Calculated properties

Crystal & Space group & Case & Theory & Remark & Net moment [μB per atom] & experiment \\
\hline
CoFe & - & (010)-oriented slab, thickness ≈ 10 Å, indexed as {110} in the underlying cubic cell, Ru substituted for the outermost Fe & optB88-vdW & - & 1.79 & - \\
trigonal SnTaVS6 & P312 & two-dimensional crystal, 1-layer-thick film & PBE+D3(BJ) & - & 0.15 & - \\
orthorhombic Fe3CoPdNi & Amm2 & (010) surface, 7.3 Å thick film & LDA & - & 1.81 & - \\
Pd3Ni & C2/c & (001) surface, 8.8 Å film & LDA & - & 0.45 & - \\
beta-iron monoboride & - & - & LDA & - & 0.54 & saturation moment per atom = 0.549 μB (powder, magnetometry) \\
orthorhombic Ba2Ca2TiRuO8 & Amm2 & - & PBEsol & - & 0.14 & - \\
hexagonal Cr2SbTe & P-6m2 & (11-20) surface, 6.0 Å thick film & PBEsol & - & 1.66 & - \\
BaFeO3 & Pm-3m & - & PBE & - & 0.71 & saturation moment per atom = 0.7 μB (cubic perovskite, powder, in a saturating field, magnetisation) \\
rhombohedral Fe2O3 (diiron trioxide) & R-3c & (10-11) surface, 5.8 Å thick film & r2SCAN & - & 1.33 & - \\
orthorhombic FeCoB2 & Pmc2_1 & (010) surface, 11.7 Å thick film & PBEsol & - & 0.36 & - \\
RuMnO4 & Cmmm & - & PBEsol & doubtful & 0.30 & - \\
monoclinic Fe3Ni2 & C2/m & - & LDA & - & 1.80 & Fe0.6Ni0.4 (alloy, Fm-3m): saturation moment per atom = 1.673 μB (5 K, SQUID magnetometry) \\